{"compound": "NiO", "space_group": "No. 166", "experiment": "NiO (Fm-3m): volume = 9.08 Å³/atom (diffraction)", "method": "GGA-PBE", "average volume per atom [Å^3/atom]": 9.2}
{"compound": "Al2CsGe2La", "space_group": "No. 25", "system": "(001) biaxial strain, ε = -1.2%", "method": "GGA-PBE", "average volume per atom [Å^3/atom]": 27.6}
{"compound": "MnS", "space_group": "No. 36", "experiment": "MnS (F-43m): volume = 21.95 Å³/atom (diffraction)", "method": "GGA-PBEsol", "average volume per atom [Å^3/atom]": 19.3}
{"compound": "θ-Al2Cu", "system": "(001) biaxial strain, ε = +1%", "experiment": "unstrained Al2Cu (I4/mcm): volume = 14.96 Å³/atom (diffraction)", "method": "PET-OMat-S (machine-learned potential)", "average volume per atom [Å^3/atom]": 15.0}
{"compound": "ordered Zr0.5Hf0.5O2", "space_group": "No. 115", "method": "GGA-PBE", "average volume per atom [Å^3/atom]": 11.4}
{"compound": "Mn6O", "space_group": "P-31m", "system": "+1% uniaxial strain along [0001]", "method": "GGA-PBE", "average volume per atom [Å^3/atom]": 10.2}
{"compound": "As2PbSi", "space_group": "No. 160", "method": "PBE+D3(BJ)", "average volume per atom [Å^3/atom]": 28.4}
{"compound": "HfMoN2", "space_group": "No. 164", "method": "MACE-MPA-0 (machine-learned potential)", "average volume per atom [Å^3/atom]": 11.3}